First-principles data

compound & space group & case & theory & remark & result & measured \\
\hline
tetragonal PtS & - & - & r2SCAN meta-GGA & - & average volume per atom 18.7 A^3/atom & volume 18.36 Å³/atom (diffraction) \\
L12 Fe3Pt & Pm-3m & +3% biaxial strain in the (111) plane & HSE06 hybrid DFT & doubtful: the cells may be in different spin or electronic states, so their differences needn't come from the stated change & strain energy -92.07 meV/atom; mean biaxial stress (tension positive) -0.887 GPa & - \\
Hf$_{3}$Rh$_{6}$Zn$_{2}$Ga & Immm & - & HSE06 hybrid DFT & - & average DOS within approximately ±0.4 eV of the Fermi level 0.331 states/eV per atom; energy relative to the composition-weighted average of HfRh$_{2}$Zn and HfRh$_{2}$Ga in their Fm-3m forms -5.612 meV/atom & - \\
CsBiS$_{2}$ & R-3m & - & TASK & - & effective mass of electrons 0.31 m0 & - \\
Pt$_{6}$Al$_{2}$B & Fm-3m & on the lattice of Rh6Al2B & r2SCAN meta-GGA & - & average DOS within approximately ±0.2 eV of the Fermi level 0.397 states/eV per atom & - \\
Pb$_{4}$SnS$_{4}$Se & R3m & - & r2SCAN meta-GGA & doubtful & hole effective mass (harmonic mean over directions) 0.124 m0 & - \\
TiNi2In & Fm-3m & - & HSE06 hybrid DFT & - & ΔE$_{f}$ -0.38 eV per atom & formation enthalpy -114 kJ/mol (298 K, direct reaction calorimetry) \\
LaPd$_{2}$GeSi & I4mm & - & DFT (PBEsol) & - & average volume per atom 18.4 A^3/atom & - \\
MgZnS2 & Pna21 & -0.5% biaxial strain in the (001) plane & HSE06 hybrid DFT & - & theoretical energy band gap 4.05 eV & - \\
KRbMgZn2Se4 & Cm & - & r2SCAN meta-GGA & - & ΔE$_{f}$ -1.20 eV per atom & - \\
RbGaH & R-3m & - & HSE06 hybrid DFT & doubtful: it includes the strain energy of another functional's geometry & ΔE$_{f}$ -0.16 eV per atom & - \\
ScTaO$_{4}$ & C2/c & - & HSE03 & - & theoretical energy band gap 5.21 eV & - \\
Lu$_{3}$Zr & Pm-3m & on the lattice of Sc3Zr & r2SCAN meta-GGA & - & bulk resistivity at room temperature 65.4 μΩ-cm & - \\
L12 CrPd3 & Pm-3m & -1.5% uniaxial strain along [001], other dimensions held & MS0 & - & average DOS within approximately ±0.4 eV of the Fermi level 1.021 states/eV per atom; largest on-site spin moment 3.318 μ_B; strain energy 2.362 meV/atom; uniaxial stress (+ tensile, − compressive) -3.725 GPa & - \\
GaAs & P4$_{2}$/mnm & - & PET-OMAD-S (machine-learned potential) & - & maximum zone-centre vibrational frequency of the computational cell 270.3 cm⁻¹ & - \\
Ba$_{4}$PbO$_{5}$ & I4 & +1% biaxial strain in the (001) plane & r2SCAN meta-GGA & - & strain energy 1.687 meV/atom; mean biaxial stress (tension positive) 1.287 GPa & - \\
La$_{2}$CCl$_{2}$ & P-3m1 & - & TM & - & hole effective mass (harmonic mean over directions) 2.092 m0 & - \\
Ge$_{3}$Si & P-4m2 & +3% uniaxial strain along [001], other dimensions held & r2SCAN-L & - & strain energy 8.431 meV/atom; uniaxial stress (+ tensile, − compressive) 3.452 GPa & - \\
BaAuZnGe2 & I4mm & - & DFT (PBEsol) & without LO-TO splitting & ω$_{max}$(Γ) 177 cm⁻¹ & - \\
W$_{3}$Ti & Pm-3n & - & r2SCAN meta-GGA & - & ΔE$_{f}$ 0.10 eV per atom & - \\
CdHgZn$_{2}$Se$_{4}$ & P-42m & - & SOGGA & - & ΔE$_{f}$ -0.47 eV per atom & - \\
Ca4N2ClI & P-6m2 & -3% uniaxial strain along [11-20], other dimensions held & HSE06 hybrid DFT & - & mean nearest-neighbour (NN) spacing 2.593 Å; shortest Ca–neighbor distance in the first coordination shell 2.422 Å; longest Ca–neighbour distance in the first coordination sphere 2.475 Å & - \\
YZnIn$_{2}$ & C2/m & - & r2SCAN meta-GGA & - & average DOS within approximately ±0.4 eV of the Fermi level 0.327 states/eV per atom & - \\
Ba$_{2}$SrCaSe$_{4}$ & Cmmm & - & r2SCAN meta-GGA & doubtful & effective mass of electrons 0.41 m0 & - \\